Simulation summary

With PBEsol, we obtain for Sc3In2N5 (R-3m) an a of 3.234 Å, a cell parameter along the c axis of 38.91 Å, a mass density of 6.143 g/cm^3, an average nearest-neighbour interatomic distance of 2.255 Å, a shortest In–X distance (X in the first shell) of 2.314 Å and a longest In–neighbour distance in the first coordination sphere of 2.315 Å.
With HSE06@PBE, we obtain for tetragonal H2 K1 Na1 (P4/mmm) (shear strain of +3% between the [110] and [001] directions) a calculated lowest direct band-gap energy E_dir of 3.728 eV.
With LDA, we obtain for monoclinic Ge1 O2 Zn1 (C2/m) (remark: doubtful: it includes the strain energy of another functional's geometry) a ΔHf of -1.30 eV/atom.
Calculations on rhombohedral Al1 Pb2 Pd3 (R-3m) with PBE yield a mean density of states in a window of roughly ±0.2 eV centred on EF of 0.539 states/eV per atom.
With PBEsol, we obtain for tetragonal O4 Ti1 Zr1 (P-4m2) a ΔHf of -3.22 eV/atom. When O4 Ti1 Zr1 (alloy, Pbcn) is measured, the formation enthalpy is -2024 kJ/mol (298.15 K, oxide-melt solution calorimetry).
With SevenNet-0 (machine-learned potential), we obtain for trigonal Cu2 Mg1 S2 Se1 (P3m1) a ΔHf of -0.50 eV/atom.
Calculations on Mg3ZnO4 (Pm-3m) with r2SCAN yield a mean atomic volume of 9.4 Å3/atom.
Calculations on LaPbAlSnO6 (F-43m) with r2SCAN yield a ΔHf of -2.53 eV/atom.